Calculated properties

According to HSE06, Br5Na2STa (space group I4mm, #107) has a computed energy gap of 2.6 eV.
At the SCAN+rVV10 level, CaCdK2P2 (space group P-4m2, #115) (remark: doubtful) shows a hole effective mass (harmonic mean over directions) of 0.913 m_0.
According to HISS, CaI6K2Mg (space group Pm, #6) (same cell size and shape as CaMgTl2I6) has a computed min. direct gap of 4.373 eV.
According to HSE06, zinc blende InSb (uniaxial strain ∥ [001]: +1.2%) has a computed energy gap of 0.2 eV. In the lab, unstrained InSb (F-43m) shows a band gap of 0.16 eV.
At the SevenNet-l3i5 (machine-learned potential) level, ClF3PdRb2 (space group Amm2, #38) shows a minimum optical phonon frequency ω_min at the Γ point (imaginary modes negative) of 54.56 cm^-1.
At the MACE-MPA-0 (machine-learned potential) level, wolframite-type MoNiO4 (space group P2/c, #13) (-1% isotropic strain within the (010) plane) (remark: not the ground state) shows a minimum optical phonon frequency ω_min at the Γ point (imaginary modes negative) of 102.2 cm^-1.
At the WC level, BiCs2LaTe4 (space group P2/m, #10) shows a volume per atom of 41 Å^3/atom.
At the WC level, FH3Na4 (space group I4/mmm, #139) shows a computed energy gap of 3.9 eV.